DFT results

Q: What does HSE06 give for Sr2AsBr (space group R-3m) (+2.4% biaxial strain parallel to (0001))?
A: The theoretical bandgap is 2.07 eV.

Measurements on unstrained Mn (phase not stated) find a band gap of 0 eV (a metal, no gap).
Task: estimate the HSE06 result for Mn (space group R-3m) (ε_biax = +2% in the (0001) plane, all other strains zero).
Answer: theoretical bandgap 0.00 eV

Q: What does GAM give for HgNaSbSe4 (space group I-4) (keeping the NaHgSbS4 lattice)?
A: The theoretical bandgap is 1.01 eV.

Q: What does HSE06 give for LuBiO2S (space group P3m1)?
A: The theoretical bandgap is 3.20 eV.

Task: estimate the HISS+SOC result for ZnCu3Sc2 (space group P-3m1).
Answer: theoretical bandgap 0.00 eV

Measurements on Al0.8In0.2N (alloy, P63mc) find a band gap of 4.44 eV (film, in the basal plane, 300 K, spectroscopic ellipsometry).
Q: What does HSE06 give for InAl4N5 (space group Imm2) (-3% biaxial strain in the (001) plane, other dimensions held)?
A: The theoretical bandgap is 3.70 eV.

Q: What does HISS give for InGaSSe2 (space group Cc) (-1.5% biaxial strain in the (010) plane)?
A: The theoretical bandgap is 2.53 eV.

Q: What does HSE06 give for InZnTi4O2 (space group P-6m2) (+2.4% biaxial strain parallel to (10-10))?
A: The theoretical bandgap is 0.00 eV.

Task: estimate the PBEsol result for AuKF6 (space group R-3).
Answer: theoretical bandgap 2.31 eV

When KO4Cl (Pnma) is measured, the band gap is 6.0 eV (approximate value).
Q: What does DD-PBE0 give for KO4Cl (space group I-42m)?
A: The theoretical bandgap is 10.96 eV.

Q: What does HSEsol give for Cu4BP (space group P4/mmm)?
A: The theoretical bandgap is 0.00 eV.

Task: estimate the HSE06 result for Ca2SbN3 (space group C2/c).
Answer: theoretical bandgap 2.51 eV